| Compound | Symmetry | System | expt. | Method | Remark | Result |
|---|---|---|---|---|---|---|
| ordered Cd$_{0.5}$Hg$_{0.5}$Cl$_{2}$ | C2/m, no. 12 | 2D sheet, 2L | - | DFT-LDA | - | conduction band minimum below the vacuum level 5.38 eV |
| InScZnO$_{4}$ (11$\bar{2}$0) | R3m, no. 160 | 6.8-Å-thick slab | - | PET-MAD-S 1.6 (machine-learned potential) | - | specific surface energy 1.22 J/m2 |
| VMoPt$_{4}$ | C2/m, no. 12 | - | - | DFT-LDA | doubtful: it includes the strain energy of another functional's geometry | E$_{f}$ -0.47 eV/atom |
| SiWO4 | Cmmm | (100) surface, 6.4 Å film | - | DFT (PBEsol) | - | conduction band minimum below the vacuum level 4.84 eV |
| ordered CuIn$_{0.5}$Al$_{0.5}$O$_{2}$ (10$\bar{1}$0) | P$\bar{3}$m1, no. 164 | 5.3-Å-thick slab | - | DFT (PBEsol) | - | ionization potential 5.04 eV |
| ordered Mg$_{0.75}$Zn$_{0.25}$GeO$_{3}$ | C2, no. 5 | - | - | MACE-MPA-0 (machine-learned potential) | - | E$_{f}$ -2.16 eV/atom |
| Ni2PAs | P-6m2 | (11-20) surface, 7.0 Å film | - | DFT-LDA | - | DOS near E$_{F}$ (about ±0.2 eV) 0.597 states/eV per atom |
| ZrSi2-type HfSi$_{2}$ (001) | - | 9.1-Å-thick slab | - | rev-vdW-DF2 | doubtful | DOS near E$_{F}$ (about ±0.2 eV) 0.297 states/eV per atom |
| PtPdSi2 | Pmc21 | (010) surface, 18.2 Å film | - | DFT (PBE) | - | specific surface energy 1.87 J/m2 |
| HgCd | R-3m | (11-20) surface, 10.6 Å film | - | DFT (PBEsol) | - | work function 4.14 eV |
| ZrSn$_{2}$SSe$_{5}$ | P3m1, no. 156 | Bi replacing Sn (site 2 of 2), 1/8 substitution | - | DFT-LDA | - | computed HOMO-LUMO gap 0.000 eV |
| AlP | - | 2D sheet | - | PET-OMat-S+D3(BJ) (machine-learned potential) | - | average in-plane Young's modulus Y$_{2D}$ 55.15 N/m |
| rutile VO$_{2}$ (100) | P4$_{2}$/mnm, no. 136 | 9.1-Å-thick slab | - | DFT (r2SCAN) | - | average distance from each atom to its closest neighbor 1.836 angstrom; geometric slab thickness excluding atomic radii 8.760 angstrom; shortest interatomic distance 1.744 angstrom |
| ordered Ge$_{0.5}$Si$_{2.5}$N$_{4}$ | Pm, no. 6 | neutral Si vacancy (site 5 of 5), 28-site supercell, all Δμ = 0 relative to the elemental phases | - | AM05 | doubtful: it includes the strain energy of another functional's geometry | defect formation energy 11.72 eV |
| alpha-GeTe (11$\bar{2}$0) | - | 12.5-Å-thick slab | GeTe (R3m): electron affinity 4.2 eV (2e+20 carriers per cm³, from Al-Al2O3-GeTe junction, tunnelling) | HSE06@PBE | - | conduction band minimum below the vacuum level 3.82 eV |
| ordered Ga$_{0.25}$Al$_{0.75}$Sb | R3m, no. 160 | Pb replacing Ga, 1/4 substitution | - | DFT (PBE) | - | substitution energy E$_{sub}$ 1.17 eV |
| CsCl-type FeRh | - | - | saturation moment per atom 1.85 μB (CsCl-type, polycrystal, 52.0 at.% Rh; high-temperature ferromagnetic phase, extrapolated to 0 K, magnetization) | DFT (PBEsol) | - | magnetization M 2.09 μB/atom |
| α-Ti (0001) | P6$_{3}$/mmc, no. 194 | 18.3-Å-thick slab | work function 4.45 eV ((0001) face) | MS2 | - | work function 4.60 eV |
| Ti3Al | P63/mmc | Ge substituting for Al, 1 in 6 | - | DFT (r2SCAN) | - | cell length a 5.742 angstrom; lattice parameter c 4.615 angstrom; mean dopant–neighbour distance over the 12 closest atoms 2.836 angstrom; per-atom volume change ΔV/V$_{0}$ -0.725 % |
| rutile GeO2 | P42/mnm | P substituting for O, 1 in 16 | undoped GeO2 (rutile, P42/mnm): band gap 4.68 eV | r2SCAN+rVV10 | doubtful | computed width of the largest electronic gap close to E$_{F}$ 0.412 eV |
| NiZrP$_{2}$ (100) | P4/nmm, no. 129 | 7.2-Å-thick slab | - | DFT-LDA | - | DOS near E$_{F}$ (about ±0.2 eV) 0.665 states/eV per atom |
| ordered Mg$_{0.8}$Zn$_{0.2}$O | I4/m, no. 87 | - | - | SevenNet-l3i5 (machine-learned potential) | without LO-TO splitting | ω$_{max}$(Γ) 489 cm⁻¹ |
| Ru5Si3 | Pbam | (100) surface, 7.8 Å film | - | BLYP | - | work function 3.91 eV |
| ordered Cd$_{0.25}$Zn$_{0.75}$S (11$\bar{2}$0) | P3m1, no. 156 | 9.8-Å-thick slab | - | DFT (r2SCAN) | - | conduction band minimum below the vacuum level 3.77 eV |